Computed values

We ran r2SCAN shifted to the HSE06 gap on Nd3Si2O8Cl (C2/c, No. 15) and found that its refractive index at long wavelengths is 1.84, its electronic permittivity is 3.39, its refractive index at 589 nm is 1.86, its birefringence at long wavelengths is 0.028, its birefringence at 589 nm is 0.030 and its Abbe number is 54.
When the rubidium lead oxide Rb4PbO4 (P-1, No. 2) is calculated with r2SCAN shifted to the HSE06 gap, the refractive index at long wavelengths is 1.76, the electronic permittivity is 3.11, the refractive index at 589 nm is 1.83, the birefringence at long wavelengths is 0.044, the birefringence at 589 nm is 0.048 and the Abbe number is 14.
We ran r2SCAN+rVV10 shifted to the HSE06 gap on ZrTeS4 (Pmn21, No. 31) and found that its refractive index at long wavelengths is 3.44, its electronic permittivity is 11.8, its refractive index at 589 nm is 4.59, its birefringence at long wavelengths is 1.029, its birefringence at 589 nm is 2.042 and its onset of direct absorption at 1 per μm is 1.68 eV.
We ran r2SCAN shifted to the HSE06 gap with spin–orbit coupling on the rubidium calcium uranium oxide Rb4CaU3O12 (Im-3m, No. 229) and found that its refractive index at long wavelengths is 1.98, its electronic permittivity is 3.91, its refractive index at 589 nm is 2.03, its Abbe number is 22, its onset of direct absorption at 1 per μm is 3.54 eV and its calculated onset above band gap is 0.19 eV.
When Ca2(C2O4)Cl2·2H2O (C2/m) is measured, the refractive index is 1.565 (at 589 nm, least principal value, optical mineralogy). When novgorodovaite (Ca2(C2O4)Cl2·2H2O) is calculated with r2SCAN shifted to the HSE06 gap, the refractive index at long wavelengths is 1.67, the electronic permittivity is 2.79, the refractive index at 589 nm is 1.69, the birefringence at long wavelengths is 0.169, the birefringence at 589 nm is 0.178 and the Abbe number is 52.
We ran r2SCAN shifted to the HSE06 gap with spin–orbit coupling on the bismuth cobalt selenide BiCoSe (P213, No. 198) and found that its refractive index at long wavelengths is 5.15, its electronic permittivity is 26.5, its refractive index at 589 nm is 4.54, its onset of direct absorption at 1 per μm is 0.88 eV, its calculated onset above band gap is 0.17 eV and its onset of direct absorption at 10 per μm is 1.11 eV.
We ran r2SCAN+rVV10 shifted to the HSE06 gap on Na5TaS4Cl2 (Amm2, No. 38) and found that its refractive index at long wavelengths is 1.90, its electronic permittivity is 3.61, its refractive index at 589 nm is 1.98, its birefringence at long wavelengths is 0.042, its birefringence at 589 nm is 0.052 and its Abbe number is 15.
We ran r2SCAN shifted to the HSE06 gap on TlPrMo2O8 (Pbcn) and found that its refractive index at long wavelengths is 2.05, its electronic permittivity is 4.18, its refractive index at 589 nm is 2.11, its birefringence at long wavelengths is 0.038, its birefringence at 589 nm is 0.043 and its Abbe number is 24.